DFT results

LDA predicts that AlNb₂Mo (No. 225) has a theoretical band gap of 0.0 eV.
HSE06 gives Pt₂NiCoAl₆ (No. 156) a theoretical band gap of 0.0 eV.
HSE06+D3(BJ) gives C4H6N4O4 (R-3) (at 4 GPa) a theoretical band gap of 4.2 eV.
HSE06 predicts that Sr₂CoB₂O₆ (No. 12) has a theoretical band gap of 4.6 eV. As measured, it has a band gap of 3.5 eV (powder, UV-vis diffuse reflectance).
PBEsol+SOC gives TiMnIrPt (No. 47) a theoretical band gap of 0.0 eV.
rSCAN predicts that Y₂NiAl₄Ge₂ (No. 139) (-3.6% biaxial strain in the (110) plane) has a theoretical band gap of 0.0 eV.
HSE06 gives Sr₂Mg₂ZnHg₃Si₄ (No. 8) (Cm order with 50% unlike pairs) a theoretical band gap of 0.0 eV.
HSE06 gives double perovskite Sr₂TiMoO₆ (No. 225) a theoretical band gap of 0.0 eV.